Mg2STe in R3m by r²SCAN => unit-cell edge length a 4.275 Å, c-axis length 42.27 Å, ρ_calc 3.102 g cm⁻³, nearest-neighbor distance averaged over all atoms 2.562 Å, d_min(Te–first shell) 2.717 Å, longest Te–neighbour distance in the first coordination sphere 2.788 Å
Zr5Te in C2/m by r²SCAN => unit-cell edge length a 11.65 Å, lattice parameter b 3.770 Å, c-axis length 6.533 Å, ρ_calc 7.058 g cm⁻³, nearest-neighbor distance averaged over all atoms 3.068 Å, lattice angle β of the conventional cell 106.9 deg
Th3P4-type Hf3N4 by r²SCAN => unit-cell edge length a 6.684 Å, ρ_calc 13.16 g cm⁻³, nearest-neighbor distance averaged over all atoms 2.187 Å, shortest Hf–X distance (X any atom) 2.187 Å [expt.: a = 6.702 Å (powder), density = 13.06 g/cm³ (cubic (c-Hf3N4))]
Ca2ZrSnN4 in P2/m, under 2 GPa by HSE06 => unit-cell edge length a 5.706 Å, lattice parameter b 3.272 Å, c-axis length 5.902 Å, ρ_calc 5.540 g cm⁻³, nearest-neighbor distance averaged over all atoms 2.281 Å, d_min(Ca–first shell) 2.438 Å
SrPtGe3 in I4mm, +1.2% [001] uniaxial strain by r²SCAN => unit-cell edge length a 4.495 Å, c-axis length 10.23 Å, ρ_calc 8.042 g cm⁻³, nearest-neighbor distance averaged over all atoms 2.666 Å, d_min(Pt–first shell) 2.487 Å, longest Pt–neighbour distance in the first coordination sphere 2.513 Å [expt.: unstrained SrPtGe3 (BaNiSn3 type, I4mm): a = 4.486, c = 10.136 Å (powder, X-ray Rietveld refinement)]
Cd2HgZnSe4 in Cm, ε_biax = +1.6% in the (001) plane by HSE06 => unit-cell edge length a 14.40 Å, lattice parameter b 4.332 Å, c-axis length 7.296 Å, ρ_calc 6.000 g cm⁻³, nearest-neighbor distance averaged over all atoms 2.580 Å, d_min(Hg–first shell) 2.659 Å
CaY3Pt4Cd2 in C2 by r²SCAN => unit-cell edge length a 7.417 Å, lattice parameter b 8.227 Å, c-axis length 7.414 Å, ρ_calc 9.976 g cm⁻³, nearest-neighbor distance averaged over all atoms 2.792 Å, lattice angle β of the conventional cell 105.1 deg
CaO2 in C2/c by r²SCAN => unit-cell edge length a 7.086 Å, lattice parameter b 3.557 Å, c-axis length 6.690 Å, ρ_calc 3.242 g cm⁻³, nearest-neighbor distance averaged over all atoms 1.789 Å, lattice angle β of the conventional cell 118.9 deg [expt.: CaO2 (I4/mmm): density = 3.23 g/cm³]
Mg2Y6Ga3Si in I4mm, -2.4% biaxial strain in the (001) plane by r²SCAN => unit-cell edge length a 5.015 Å, c-axis length 22.57 Å, ρ_calc 4.794 g cm⁻³, nearest-neighbor distance averaged over all atoms 3.082 Å, d_min(Y–first shell) 3.027 Å, longest Y–neighbour distance in the first coordination sphere 3.606 Å
SrPt3Ga4 in P4/mmm by PBEsol => unit-cell edge length a 4.244 Å, c-axis length 8.348 Å, ρ_calc 10.51 g cm⁻³, nearest-neighbor distance averaged over all atoms 2.628 Å
InBNP in P3m1, under 7.5 GPa by HSE06 => unit-cell edge length a 3.288 Å, c-axis length 5.599 Å, ρ_calc 5.404 g cm⁻³, nearest-neighbor distance averaged over all atoms 1.794 Å, d_min(B–first shell) 1.523 Å, longest B–neighbour distance in the first coordination sphere 1.523 Å
GaAl3N2P2 in Pm, +4.5% uniaxial strain along [001] by r²SCAN => unit-cell edge length a 5.610 Å, lattice parameter b 3.429 Å, c-axis length 6.329 Å, ρ_calc 3.282 g cm⁻³, nearest-neighbor distance averaged over all atoms 2.044 Å, d_min(P–first shell) 2.294 Å
MoN2 in P-6m2 by r²SCAN => unit-cell edge length a 2.909 Å, c-axis length 3.881 Å, ρ_calc 7.235 g cm⁻³, nearest-neighbor distance averaged over all atoms 1.626 Å, d_min(N–first shell) 1.395 Å, longest N–neighbour distance in the first coordination sphere 1.395 Å
Ta3W2Mo in P3m1 by r²SCAN => unit-cell edge length a 4.585 Å, c-axis length 5.520 Å, ρ_calc 16.63 g cm⁻³, nearest-neighbor distance averaged over all atoms 2.739 Å
α-CdSO4 in Pmn21, under 8 GPa by r²SCAN => unit-cell edge length a 6.510 Å, lattice parameter b 4.527 Å, c-axis length 4.577 Å, ρ_calc 5.133 g cm⁻³, nearest-neighbor distance averaged over all atoms 1.591 Å, d_min(S–first shell) 1.467 Å [expt.: CdSO4 (Pmn21): a = 6.558, b = 4.698, c = 4.719 Å (diffraction, on the paper's own axes); CdSO4 (Pmn21) at ambient pressure: density = 4.691 g/cm³ (given as specific gravity)]
BiNbO4 in C2/c by r²SCAN => unit-cell edge length a 7.175 Å, lattice parameter b 11.26 Å, c-axis length 5.111 Å, ρ_calc 7.688 g cm⁻³, nearest-neighbor distance averaged over all atoms 1.974 Å, lattice angle β of the conventional cell 130.1 deg [expt.: BiNbO4 (phase not stated): density = 7.297 g/cm³ (from XRD lattice parameters)]
RbMgH2F in P4/mmm by r²SCAN => unit-cell edge length a 4.077 Å, c-axis length 4.098 Å, ρ_calc 3.188 g cm⁻³, nearest-neighbor distance averaged over all atoms 2.210 Å, d_min(F–first shell) 2.049 Å, longest F–neighbour distance in the first coordination sphere 2.049 Å
Al4GeO8 in C2/m, +2% [100] uniaxial strain by r²SCAN => unit-cell edge length a 11.96 Å, lattice parameter b 2.897 Å, c-axis length 9.157 Å, ρ_calc 3.948 g cm⁻³, nearest-neighbor distance averaged over all atoms 1.795 Å, d_min(Al–first shell) 1.747 Å [expt.: unstrained Al4GeO8 (phase not stated): density = 3.63 g/cm³]
InAl3AsSb3 in Cm by HSE06 => unit-cell edge length a 14.37 Å, lattice parameter b 4.339 Å, c-axis length 7.527 Å, ρ_calc 4.571 g cm⁻³, nearest-neighbor distance averaged over all atoms 2.599 Å, lattice angle β of the conventional cell 100.0 deg
stannite Cu2HgSiTe4 by r²SCAN => unit-cell edge length a 6.153 Å, c-axis length 11.84 Å, ρ_calc 6.417 g cm⁻³, nearest-neighbor distance averaged over all atoms 2.596 Å [expt.: a = 6.095 Å (tetragonal), density = 6.551 g/cm³ (stannite, 300 K, X-ray)]
zinc-blende BeSe in F-43m by r²SCAN => unit-cell edge length a 5.162 Å, ρ_calc 4.249 g cm⁻³, nearest-neighbor distance averaged over all atoms 2.235 Å [expt.: a = 5.13 Å (sphalerite), density = 4.315 g/cm³ (sphalerite)]
Sr2Ca2SbBiO in I4mm by r²SCAN => unit-cell edge length a 4.811 Å, c-axis length 17.09 Å, ρ_calc 5.056 g cm⁻³, nearest-neighbor distance averaged over all atoms 2.784 Å, d_min(Sb–first shell) 3.296 Å, longest Sb–neighbour distance in the first coordination sphere 3.440 Å
Sc2CF2 in R-3m by r2SCAN+D3(BJ) => unit-cell edge length a 3.257 Å, c-axis length 21.16 Å, ρ_calc 3.586 g cm⁻³, nearest-neighbor distance averaged over all atoms 2.206 Å, average nearest-neighbor distance around Sc (CN = 6) 2.228 Å
In2TlAl2Sb5 in Imm2, at 1.5 GPa by r²SCAN => unit-cell edge length a 4.503 Å, lattice parameter b 22.51 Å, c-axis length 6.342 Å, ρ_calc 5.666 g cm⁻³, nearest-neighbor distance averaged over all atoms 2.712 Å, d_min(Sb–first shell) 2.645 Å
YScIn2N4 in R-3m, +1.6% uniaxial strain along [0001] by PBEsol => unit-cell edge length a 3.316 Å, c-axis length 32.01 Å, ρ_calc 6.855 g cm⁻³, nearest-neighbor distance averaged over all atoms 2.321 Å, d_min(Sc–first shell) 2.275 Å, longest Sc–neighbour distance in the first coordination sphere 2.275 Å
SnPtS3Se in Pm by r2SCAN+D3(BJ) => unit-cell edge length a 5.651 Å, lattice parameter b 3.655 Å, c-axis length 6.291 Å, ρ_calc 6.249 g cm⁻³, nearest-neighbor distance averaged over all atoms 2.439 Å, average nearest-neighbor distance around Se (CN = 3) 2.551 Å
SrAgSi in P63/mmc by r²SCAN => unit-cell edge length a 4.334 Å, c-axis length 9.317 Å, ρ_calc 4.898 g cm⁻³, nearest-neighbor distance averaged over all atoms 2.808 Å
CaIn2As2 in R-3m by r²SCAN => unit-cell edge length a 4.185 Å, c-axis length 26.65 Å, ρ_calc 5.170 g cm⁻³, nearest-neighbor distance averaged over all atoms 2.770 Å
SrBiAsO6 in P312, ε_biax = +2.4% in the (0001) plane by HSE06 => unit-cell edge length a 5.344 Å, c-axis length 5.287 Å, ρ_calc 5.938 g cm⁻³, nearest-neighbor distance averaged over all atoms 1.967 Å, d_min(Sr–first shell) 2.577 Å, longest Sr–neighbour distance in the first coordination sphere 2.577 Å
Ga3BP4 in R3m by r²SCAN => unit-cell edge length a 3.705 Å, c-axis length 36.56 Å, ρ_calc 3.942 g cm⁻³, nearest-neighbor distance averaged over all atoms 2.209 Å
Rb4BeP2 in R-3m by r²SCAN => unit-cell edge length a 5.824 Å, c-axis length 25.91 Å, ρ_calc 2.703 g cm⁻³, nearest-neighbor distance averaged over all atoms 2.827 Å, average nearest-neighbor distance around Rb (CN = 4) 3.522 Å
Cs2H2FCl3 in Fmm2 by HSE06 => unit-cell edge length a 8.864 Å, lattice parameter b 10.17 Å, c-axis length 10.36 Å, ρ_calc 2.797 g cm⁻³, nearest-neighbor distance averaged over all atoms 1.943 Å